Calculated properties

Compound, Space group, System, measured, Method, Remark, Result
barium monoferrite (BaFe2S4), -, -, -, MS-PBEl, -, calculated band gap 1.21 eV
MgCd3Te4, "Pmm2, orthorhombic", [001]–[010] shear strain: +3.6%, -, DFT-PBEsol, -, lowest q = 0 optical phonon frequency ν_opt (minus sign if imaginary) 32.49 cm-1
W3VN4, "Pm, monoclinic", -, -, PET-MAD-S 1.6 (machine-learned potential), -, "shear modulus (VRH average) 94.64 GPa; VRH Young's modulus 253.4 GPa; polycrystalline Poisson's ratio ν (Hill average) 0.339; speed of sound (longitudinal, polycrystalline) 5.665 km/s; shear sound speed (polycrystalline) 2.797 km/s; ΘD (elastic) 416.6 K"
rhodium metal (Rh), "I4/mmm, tetragonal", -, Rh (Fm-3m): volume = 13.75 Å³/atom (diffraction), SCAN, -, atomic volume 13.9 Å³/atom
BaLaV2O5, "P4/mmm, tetragonal", -, -, vdW-DF2, -, calculated band gap 0.00 eV
Ag3SnF7, "Cm, monoclinic", at 8 GPa, -, DFT-PBEsol, -, unit-cell edge length b 7.042 Å; lattice parameter c 5.907 Å; density ρ 6.921 g/cm³; mean nearest-neighbor separation 2.104 Å; ΔV/V0 -11.63 %
Fe5Si, "Cmmm, orthorhombic", -, -, r2SCAN+rVV10, -, density of states within about 0.2 eV of the Fermi energy 0.547 states/eV per atom; spin polarisation near the Fermi level -35.24 %; maximum local spin moment 2.767 μ_B
ZnIn2Cl4, "C2/m, monoclinic", -, -, DFT-HSE06, -, electron effective mass m* 0.62 m0
Al3PAs2, "Imm2, orthorhombic", (001) plane strained biaxially by -3%, -, DFT-PBEsol, -, atomic volume 21.4 Å³/atom
La3In2Ga, "P-3m1, trigonal", uniaxially strained by -1.5% along [11-20], -, mBEEF, -, density of states within about 0.2 eV of the Fermi energy 0.577 states/eV per atom
vanadium digermanide (VGe2), "I4/mmm, tetragonal", [001]–[110] shear strain: +5.4%, -, r2SCAN+D3(BJ)-ATM, -, density of states within about 0.2 eV of the Fermi energy 0.409 states/eV per atom; mean carrier speed at the Fermi energy 5.088 10⁵ m/s; strain energy 20.77 meV/atom; shear stress σs 8.572 GPa
CdZn2Se3, "Imm2, orthorhombic", -, -, DFT-HSE06, -, calculated lowest direct band-gap energy E_dir 1.978 eV
Si2Ge3C, "Imm2, orthorhombic", -, -, DFT-HSE06, -, atomic volume 17.8 Å³/atom
V3Mo3Ge2, "R32, rhombohedral", -, -, DFT-PBEsol, -, lowest q = 0 optical phonon frequency ν_opt (minus sign if imaginary) 151.7 cm-1; phonon-limited in-plane resistivity ρab at 300 K 45.66 μΩ cm; phonon resistivity ρph parallel to c at T = 300 K 42.10 μΩ cm; electron-phonon interaction constant lambda 0.373; electron MFP at 300 K 4.494 nm
tricopper silicide (Cu3Si), "Cmmm, orthorhombic", -, -, DFT-r2SCAN, -, density of states within about 0.2 eV of the Fermi energy 0.251 states/eV per atom; mean carrier speed at the Fermi energy 9.762 10⁵ m/s; free-carrier plasma energy averaged over all directions 7.839 eV; direction-averaged ρλ 8.482 10⁻¹⁶ Ω m²
SrMn2Sb2, "P-3m1, trigonal", (0001) plane strained biaxially by +1%, -, HISS, not the ground state; doubtful: it relaxed to a cell whose proportions differ from the given one's by over 8%, magnetization M 2.00 μB/atom
SrTa2SO5, Cm, -, -, DFT-r2SCAN, -, static dielectric constant ε0 17.7
Al8P3As4Sb, Pm, -, -, PET-OMat-S+D3(BJ) (machine-learned potential), -, "shear modulus (VRH average) 39.25 GPa; VRH Young's modulus 100.2 GPa; largest normal-mode wavenumber at the simulation cell's Brillouin-zone center 448.9 cm-1; polycrystalline Poisson's ratio ν (Hill average) 0.276; empirical-model Hv 5.926 GPa; speed of sound (longitudinal, polycrystalline) 6.134 km/s"
germanium monohydride (GeH), "P-3m1, trigonal", -, -, MN12-SX, -, calculated lowest direct band-gap energy E_dir 0.640 eV
Na5Al2, "R-3m, rhombohedral", -, -, optB86b-vdW, -, density of states within about 0.2 eV of the Fermi energy 0.498 states/eV per atom
CsRbPb2I6, "Pmn2_1, orthorhombic", -, -, DFT-HSE06, -, calculated band gap 3.14 eV
BaNiCu2, "R-3m, rhombohedral", -, -, SevenNet-0 (machine-learned potential), -, bulk modulus 56 GPa
NaZn2AlS4, "I-42m, tetragonal", -, -, DFT-HSE06, doubtful, directional harmonic mean hole mass ⟨1/mh*⟩⁻¹ 0.594 m0
Fr2NaGaClF5, "I4mm, tetragonal", -, -, DFT-PBEsol, -, largest normal-mode wavenumber at the simulation cell's Brillouin-zone center 464.5 cm-1